When AlTaTiC [P-3m1, #164] (P-3m1 order with 0% unlike pairs) is calculated with MACE-MPA-0 (machine-learned potential), the mean atomic volume is 14.1 Å3/atom.
We ran DFT-PBEsol on RuBiO3 [R3c, #161] (+2% biaxial strain in the (11-20) plane) and found that its near-Fermi-level density of states (DOS, window half-width ≈ 0.2 eV) is 0.667 states/eV per atom, its E_strained − E_unstrained is 5.018 meV per atom and its average in-plane normal stress (+ tensile, − compressive) is 3.372 GPa.
When W2Ti2SeSTe6 [Pm] is calculated with DFT (LDA), the near-Fermi-level density of states (DOS, window half-width ≈ 0.4 eV) is 0.464 states/eV per atom.
When BiLi5O [F-43m, #216] (at 2 GPa) is calculated with PBE+D3(BJ), the electron band mass is 0.05 m0.
When a free-standing 2D crystal of PbO (-0.5% biaxial strain in its plane) is calculated with AM05, the VBM depth below vacuum is 4.21 eV.
We ran PBE+D3(BJ) on TaNBr [P-3m1, #164] (+1.5% biaxial strain in the (0001) plane) and found that its (0001) out-of-plane strain is -0.646 %.
We ran WC on Cu7Ag2Cd3 [P-4m2, #115] (remark: doubtful) and found that its near-Fermi-level density of states (DOS, window half-width ≈ 0.4 eV) is 0.308 states/eV per atom.
We ran vdW-DF-cx on NiMnC2O6 [R-3, #148] (on the lattice of CoNiC2O6) and found that its net spin moment is 0.30 μB/atom.
When Cd4Zn2S3Se3 [P3m1] is calculated with RPBE (remark: doubtful: it includes the strain energy of another functional's geometry), the ΔEf is -0.63 eV/atom.
We ran DFT-PBE on chalcopyrite InCuS2 [I-42d, #122] and found that its mean atomic volume is 21.9 Å3/atom. Experiment gives it a volume of 21.22 Å³/atom (diffraction).
When AgSbF2Br2 [P4mm, #99] (+1% biaxial strain in the (001) plane) is calculated with DFT (LDA) (remark: doubtful: it relaxed to a cell whose proportions differ from the given one's by over 8%), the mean atomic volume is 18.2 Å3/atom.
We ran DFT-PBE on PtCo3Fe2 [Cmmm, #65] and found that its a is 4.169 Å, its lattice parameter b is 12.38 Å, its unit-cell edge length c is 2.846 Å, its density is 10.93 g/cm^3, its mean nearest-neighbour distance is 2.450 Å and its min. Co–1NN distance is 2.424 Å.